Calculated properties

crystal	space group	system	theory	remark	result	measured
MnSiO4	No. 65	aluminum atom occupying a manganese lattice site, 1 out of 6	GGA-PBE	doubtful: the moment doesn't fit the electron count, so bands are partly filled on this k-mesh	net spin moment of the cell 2.231 μB; largest spin moment on one atom 2.556 μB	-
Al2Ga2InAs5	No. 160	-	GGA-PBE	without LO-TO splitting	highest zone-center phonon 356 cm-1	-
chalcopyrite AlCuS2 (110) surface	-	9.4 Å thin film	GGA-PBE	-	surface energy 0.49 J/m2	-
AlGaIn3Sb5	No. 160	lead atom occupying an indium lattice site (site 2 of 3), 1 out of 12	LDA	doubtful: it includes the strain energy of another functional's geometry	substitution energy 0.94 eV	-
AlTaTiC	No. 186	neutral titanium vacancy defect, 32 atoms per supercell	GGA-PBE	-	density of states within about 0.4 eV of the Fermi level 0.376 states/eV per atom	-
δ-TiH2 (110) surface	-	13.9 Å thin film	WC	doubtful: it includes the strain energy of another functional's geometry	surface energy 1.85 J/m2	-
Al5Zn2	No. 12	-	GGA-PBE	-	lattice constant a 9.446 Å; lattice constant b 2.882 Å; lattice constant c 8.374 Å	-
MgZnGaAl3O8	R3m	-	SevenNet-0 (machine-learned potential)	-	formation energy -2.62 eV/atom	-
cubic BAs	F-43m	-	GGA-PBE	-	computed band gap 1.21 eV	band gap 1.82 eV (cubic (zinc blende), single crystal, 300 K, UV-visible absorption)
Al2GaInP4 (11-20) surface	No. 156	3.9 Å thin film	HSE06@PBE	-	computed band gap 2.81 eV	-
MoTi	No. 65	-	LDA	-	formation energy -0.12 eV/atom	-
Zn5MgO6	No. 164	aluminum atom occupying a zinc lattice site (site 3 of 3), doped with 6.67% aluminum	GGA-PBEsol	-	computed widest gap near the Fermi level 1.067 eV; computed gap between filled and empty levels 0.000 eV	-
α-Ga2O3	R-3c	(0001) surface, 9.0 Å film	rev-vdW-DF2	-	electron affinity 4.15 eV	Ga2O3 (C2/m): electron affinity 4 eV
PdPtGeSi (010) surface	No. 26	12.2 Å thin film	PW91	-	work function 4.18 eV	-
Fe8W3Ti	No. 156	-	GGA-PBE	doubtful: it includes the strain energy of another functional's geometry	formation energy -0.01 eV/atom	-
ZrHf2S3Se3	-	nanosheet	GGA-PBE	-	electron affinity 5.10 eV	-
BaSb2O6	No. 162	-	GGA-PBE	-	lattice constant a 5.390 Å; lattice constant c 5.841 Å; density 5.387 g/cm³; mean distance to the nearest neighbour 2.105 Å; mean distance from Sb to its 6 nearest neighbours 2.026 Å	a = 5.304, c = 5.76 Å (lower of two quoted experimental values)
Ni2Rb3KO4	No. 38	-	GGA-PBE	-	formation energy -1.14 eV/atom	-
VNbTaN3	No. 156	neutral niobium-on-vanadium antisite defect, 24 atoms per supercell	LDA	-	mean outward shift of the defect site's first shell of neighbours 0.043 Å; largest shift of a host atom 0.046 Å	-
Al2CoRu (110) surface	No. 123	6.2 Å thin film	PET-OMat-S (machine-learned potential)	-	surface energy 2.09 J/m2	-
MoSeTe	No. 187	neutral molybdenum vacancy defect (next to 6 Se), 24 atoms per supercell	GGA-PBEsol	doubtful: the moment doesn't fit the electron count, so bands are partly filled on this k-mesh	net spin moment of the cell 1.462 μB; largest spin moment on one atom 0.301 μB	-
hcp Cu (0001) surface	-	4.2 Å thin film	LDA	doubtful	density of states within about 0.2 eV of the Fermi level 0.338 states/eV per atom	-
Al8CdCu3	No. 65	gold atom occupying a copper lattice site (site 2 of 2), 1 out of 6	RPBE	doubtful: it includes the strain energy of another functional's geometry	substitution energy -0.76 eV	-
Sr4SeS3	Pm-3m	-	GGA-PBE	-	longitudinal speed of sound in a polycrystal 4.808 km/s; transverse speed of sound in a polycrystal 2.853 km/s; elastic Debye temperature 307.1 K	-
Ag3Zn	Pm-3m	(111) surface, 6.9 Å film	GGA-PBEsol	-	mean distance to the nearest neighbour 2.815 Å; distance between the film's outermost nuclei 4.682 Å; shortest distance between two atoms 2.802 Å	-
4H-SnS2	P63mc	Cl substituting for S (site 2 of 2), 1 in 16	PBE+D3(BJ)	-	computed widest gap near the Fermi level 1.017 eV; computed gap between filled and empty levels 0.000 eV	undoped SnS2 (4-layer polytype, P63mc): band gap 2.22 eV (optical absorption)
PtCoFe (100) surface	No. 44	6.6 Å thin film	GGA-PBEsol	-	density of states within about 0.2 eV of the Fermi level 1.066 states/eV per atom; spin polarisation near the Fermi level -54.79 %; largest spin moment on one atom 2.983 μB	-
calcite-type ScBO3	R-3c	Sn substituting for Sc, 25% Sn	GGA-PBEsol	-	net spin moment of the cell 0.919 μB; largest spin moment on one atom 0.345 μB	-
ZrHfSe2Te2	No. 6	nanosheet, 1L	GGA-PBE	doubtful	work function 4.78 eV	-
rutile SnO2	P42/mnm	(100) surface, 9.7 Å film	PBE+D3(BJ)	-	electron affinity 6.46 eV	SnO2 (P42/mnm): electron affinity 4.8 eV
LiGeSi (11-20) surface	No. 160	9.7 Å thin film	RPBE+D3	-	density of states within about 0.2 eV of the Fermi level 0.283 states/eV per atom	-
PtNiGe2	Pmc21	(010) surface, 11.9 Å film	GGA-PBEsol	-	surface energy 1.90 J/m2	-